* (110) TiCoNiCu surface in No. 99, 6.3 Å slab: mBEEF calculated bandgap energy 0.0 eV
* K4NaAt5 in R-3m, (11-20) surface, 5.0 Å film: HSEsol calculated bandgap energy 4.0 eV
* (010) ordered LiBr₀.₅I₀.₅ surface in No. 8, 6.5 Å slab: r²SCAN calculated bandgap energy 5.2 eV
* (001) V₄Rh surface in No. 12, 13.1 Å slab: HISS calculated bandgap energy 0.0 eV
* (101̄0) La₃Pt₂CuIn₃ surface in No. 189, 13.3 Å slab: HSE calculated bandgap energy 0.0 eV
* Au8Sn in I4/mmm: TASK calculated bandgap energy 0.0 eV
* In4PAsSb2 in P3m1, (11-20) surface, 4.4 Å film: HISS+SOC calculated bandgap energy 2.3 eV
* Ag2Cu3F8 in C2/m, (110) surface, 10.2 Å film: r²SCAN calculated bandgap energy 1.2 eV
* (010) ordered PbSe₀.₅Te₀.₅ surface in No. 12, 17.8 Å slab: HSE calculated bandgap energy 1.3 eV; vs experimental value: bulk PbSe0.5Te0.5 (alloy, Fm-3m): band gap = 0.3 eV (300 K, optical gap)
* Ag₂Cu₃, (101) thin film, roughly 8 Å in thickness, outermost Ag sites occupied by Ti: HSE12 calculated bandgap energy 0.0 eV
* RbSrCl₃ in No. 127: HSE calculated bandgap energy 6.3 eV
* (010) BaMgO₂ surface in No. 62, 6.9 Å slab: HSE (remark: doubtful: the cells may differ in a second way, such as a distortion that only some of them made, so their differences needn't come from the stated change) calculated bandgap energy 3.3 eV